DFT results

Compound	Symmetry	Case	Theory	Remark	Result	expt.
Hf<sub>3</sub>ZrPt<sub>4</sub>Ge<sub>4</sub>	#215	-	r2SCAN meta-GGA	doubtful: it includes the strain energy of another functional's geometry	formation energy from the elements -1.1 eV/atom	-
Ga3PAsSb	P3m1	(11-20) surface, 8.1 Å film	DFT (PBEsol)	-	VBM depth below vacuum 4.9 eV	-
VSi<sub>2</sub>	-	film, in (0001) orientation,, t ≈ 10 Å, outermost V atoms replaced with Ta	DFT (PBEsol)	doubtful	average nearest-neighbor distance ⟨d<sub>NN</sub>⟩ 2.496 Å; thickness t measured between outermost atomic centres 8.598 Å; minimum distance d<sub>min</sub> from a substitution site to any atom in the rest of the slab 2.534 Å	-
HgZnTe2	R3m	(11-20) surface, 8.9 Å film	PBE+D3(BJ)	doubtful: it includes the strain energy of another functional's geometry	γ<sub>surf</sub> 0.3 J/m²	-
(001) FeSi-type RhSi surface	-	9.4 Å thin film	r2SCAN meta-GGA	doubtful: it includes the strain energy of another functional's geometry	γ<sub>surf</sub> 1.5 J/m²	-
EuB<sub>6</sub>	#221	-	DFT (PBEsol)	doubtful	density of electronic states g(E) within roughly 0.2 eV on either side of the Fermi level 0.361 states/eV per atom; DOS spin polarization near E<sub>F</sub> 85.86 %	-
Sb2Se3	Pnma	sheet, 1 layer	SevenNet-0+D3(BJ) (machine-learned potential)	-	cleavage energy 0.5 J/m²	-
layered LiCoO2	R-3m	-	revPBE	-	mean atomic volume 8 Å^3/atom	volume 8.06 Å³/atom (diffraction)